Simulation summary

| formula | symmetry | method | atomic volume [Å³/atom] | measured |
|---|---|---|---|---|
| HfWO5 | Pmc21 | GGA-PBEsol | 17.1 | - |
| Ta2O5 | Cmmm, No. 65 | GGA-PBE | 14.2 | Ta2O5 (Pmmm): volume = 12.73 Å³/atom (diffraction) |
| CsKSe | F-43m, No. 216 | SevenNet-0 (machine-learned potential) | 45.8 | - |
| AlGa3PAs3 | Pm, No. 6 | PET-OMat-S (machine-learned potential) | 23.0 | - |
| ZnBi | Pbca, No. 61 | LDA | 25.3 | ZnBi (P63mc): volume = 33.44 Å³/atom (diffraction) |
| K4HgP2 | R-3m, No. 166 | AM05 | 35.4 | volume = 35.78 Å³/atom (diffraction) |
| MgZnO2 | Cmmm | r²SCAN | 12.3 | - |
| C | R-3m, No. 166 | LDA | 9.0 | C (Fd-3m): volume = 5.67 Å³/atom (313 K, diffraction) |
| rock-salt TiN | Fm-3m | GGA-PBE | 9.6 | volume = 9.49 Å³/atom (diffraction) |
| antifluorite K2Se | - | SevenNet-l3i5+D3(BJ) (machine-learned potential) | 36.6 | volume = 37.69 Å³/atom (diffraction) |
| AuGa | Pnma, No. 62 | GGA-PBE | 18.4 | volume = 17.14 Å³/atom (diffraction) |
| ordered Sn0.125Si0.375Ge0.5 | P-43m, No. 215 | GFN1-xTB (tight binding) | 24.1 | - |